Calculated properties

PBEsol gives a neutral B vacancy (site 2 of 2) in TiNbB2 in Amm2 (28-atom cell) (remark: doubtful: the average over energy may be far from the value at the Fermi level itself, and can even change the other way) a density of electronic states g(E) within roughly 0.4 eV on either side of the Fermi level of 0.470 states/eV per atom. PBEsol gives the (100) facet of LaCu2Si2 in I4/mmm (8.3 Å thick film) an electron work function of 3.93 eV. PBEsol gives a sheet of silicon phosphide (remark: doubtful: the k-mesh, or the interpolation on it, may be too coarse) a cell length a of 3.542 Å and a unit-cell edge length b of 20.27 Å. r2SCAN+SOC gives a sheet of 1T-PtSe2 in P-3m1 (1 layer) an ionization energy of 5.76 eV. When AlAs (F-43m) is measured, the electron affinity is 3.5 eV (approximate value). HSE06@PBE gives the (110) facet of zinc-blende aluminum arsenide (16.2 Å thick film) an E_vac − E_CBM of 4.05 eV. PBE gives the (100) facet of CsLiBr2 in P4/nmm (7.8 Å thick film) an ionization energy of 5.84 eV. LDA predicts that the (001) surface of ZrB12 in Fm-3m (3.7 Å film) has an electron work function of 6.21 eV. PBE+D3(BJ) gives a sheet of BiSbSeTe2 in C2/m (1 monolayer) an E_vac − E_CBM of 4.34 eV. r2SCAN predicts that the (100) surface of SnSiO4 in P-421m (9.1 Å film) has a surface energy per unit area of 1.07 J m-2. PBEsol predicts that the (110) facet of Cd2SSe in P4/mmm (5.5 Å thick film) has a surface energy per unit area of 0.27 J m-2. LDA predicts that the (11-20) facet of InGaMgO4 in R3m (5.1 Å thick film) has an ionization energy of 6.00 eV. r2SCAN+rVV10 predicts that a sheet of Sb6Se2Te7 in C2/m (2-layer-thick film) has an ionization energy of 5.01 eV. PBEsol gives the (11-20) surface of MgCdSe2 in P3m1 (6.5 Å film) an ionization energy of 6.02 eV. PBEsol predicts that the (010) surface of CdHgZn2S4 in Cm (7.9 Å film) has a surface energy per unit area of 0.31 J m-2. PBE+D3(BJ) predicts that a sheet of Hf3S4Se2 in C2/m (1 monolayer) has an E_vac − E_CBM of 5.06 eV. As measured, InBi (P4/nmm) has a volume of 29.88 Å³/atom (diffraction). PBE gives InBi in F-43m a volume of 40.2 Å^3/atom. PET-OMat-S (machine-learned potential) predicts that the (11-20) surface of TiNbInC in P-6m2 (4.7 Å film) has a surface energy per unit area of 2.07 J m-2. PBEsol predicts that the (010) surface of Ti2N2O in Cmc21 (9.0 Å film) has an ionization energy of 4.72 eV. revPBE predicts that a sheet of YCI has an electron work function of 4.28 eV. PBEsol predicts that lead incorporated on the aluminum sublattice (Pb_Al) (next to 6 Al, 4 Cu and 4 Ru) in RuCu2Al3 in Pmma (1-in-12 replacement) has a cell length a of 5.862 Å, a unit-cell edge length b of 3.053 Å, a unit-cell edge length c of 8.997 Å, a mean dopant–neighbour distance over the 14 closest atoms of 2.844 Å and a relative change in mean atomic volume of 3.622 %. PBE+D3(BJ) gives the (100) surface of LaLuS3 in P21/m (13.7 Å film) a calculated direct band gap of 2.154 eV. RPBE predicts that the (0001) facet of C40 vanadium disilicide (8.5 Å thick film) has a net magnetic moment μ of 0.25 Bohr magnetons per atom. HSE06@PBE gives the (001) facet of scheelite-type barium tungstate in I41/a (6.5 Å thick film) a calculated E_gap of 6.38 eV. PBE gives the (110) facet of Cs2BrI in P4/mmm (6.2 Å thick film) an E_vac − E_CBM of 1.44 eV. SevenNet-0 (machine-learned potential) predicts that ScInGa2O6 in P-3m1 (remark: without LO-TO splitting) has a maximum zone-center phonon frequency (no LO-TO splitting) of 642 cm^-1. SevenNet-l3i5 (machine-learned potential) gives the (010) facet of Ru2PtNi in C2/m (8.1 Å thick film) a surface energy per unit area of 2.07 J m-2. PBE+D3(BJ) gives WMoSe4 in Cc an orientationally averaged effective hole mass (harmonic average) of 0.869 m_e. PBEsol gives a sheet of SnPt2S2Se4 in C2 (1 monolayer) a calculated E_gap of 1.70 eV. PBEsol predicts that Sn substituting for In (site 1 of 2) in In2GaAlS6 in R3 (1 in 6) has a cell length a of 6.324 Å, a unit-cell edge length c of 17.20 Å, a mean dopant–neighbour distance over the 6 closest atoms of 2.686 Å and a relative change in mean atomic volume of 0.928 %. LDA predicts that NbWS3Te in P3m1 (under +0.8% of biaxial strain in the (0001) plane (on the ordered crystal's own axes)) (remark: doubtful) has a density of electronic states g(E) within roughly 0.4 eV on either side of the Fermi level of 0.418 states/eV per atom. LDA predicts that the (0001) facet of β-germanium nitride (7.7 Å thick film) (remark: doubtful: it includes the strain energy of another functional's geometry) has a surface energy per unit area of 2.40 J m-2. PBE+D3(BJ) predicts that chlorine incorporated on the selenium sublattice (Cl_Se) (site 4 of 4) in W3MoS4Se4 in Cm (dopant: Cl, 12.5%) has a cell length a of 25.66 Å, a unit-cell edge length b of 3.198 Å, a unit-cell edge length c of 5.533 Å, a mean dopant–neighbour distance over the 3 closest atoms of 2.514 Å and a relative change in mean atomic volume of -0.834 %.